Computed values

K3AuSn4 [Pmmn] by r²SCAN => calculated Eg (direct) 0.787 eV
ordered CuI0.75Cl0.25 [P-43m], under biaxial strain of -1% in the (001) plane by B3PW91 (remark: doubtful: differences from other cells or methods may come from unequal k-meshes, smearings or other settings) => calculated Eg (direct) 2.604 eV
Al2Ga2Sc3N7 [R3m], uniaxial strain ε = +2.4% along [11-20] by r2SCAN0 => calculated Eg (direct) 3.500 eV
C3H5N3O4 [Cc] by rVV10 => calculated Eg (direct) 3.445 eV
rubidium lead trichloride (RbPbCl3) [R-3], under biaxial strain of +1.6% in the (11-20) plane by ωB97X => calculated Eg (direct) 9.105 eV
bismuth tungsten oxide (Bi2WO6) [Aea2] by r2SCANh => calculated Eg (direct) 3.433 eV
Bi2Pb2NaRb [P3m1] by HSE => calculated Eg (direct) 0.503 eV
ScHfTaO6 [P-31c], -0.75% biaxial strain in the (0001) plane by ωB97X => calculated Eg (direct) 10.67 eV
GaAl5N5As [P1], under biaxial strain of -1.2% in the (001) plane by HSE => calculated Eg (direct) 2.092 eV, mh* (harmonic average over directions) 0.738 m0, total energy per atom referenced to zero strain 3.344 meV per atom, average of the two in-plane principal stresses (tension taken as positive) -3.721 GPa
C4H4N8 [P21/c], at 1 GPa by BEEF-vdW => calculated Eg (direct) 2.446 eV
digallium tetrabromide (GaBr2) [Cm] by DD-PBE0 => calculated Eg (direct) 4.501 eV
Ru4Si3Ge [R3], +2.4% uniaxial strain along [1-100], other dimensions held by HSE => calculated Eg (direct) 0.808 eV, total energy per atom referenced to zero strain 9.377 meV per atom, uniaxial stress σ (positive in tension) 9.227 GPa
γ-tellurium(IV) oxide [P212121] by DD-r2SCANH => calculated Eg (direct) 5.443 eV; vs expt.: TeO2 (alpha-TeO2 (paratellurite), P41212): smallest direct gap 3.79 eV (powder, diffuse reflectance spectroscopy)
γ-YPS by vdW-DF-cx => calculated Eg (direct) 5.079 eV
stannite-type CdCu2SiTe4 by HSE => calculated Eg (direct) 1.308 eV
ordered Zn0.5Hg0.5Se [P21/m], at the lattice parameters of ZnHgS2 by HSE => calculated Eg (direct) 1.058 eV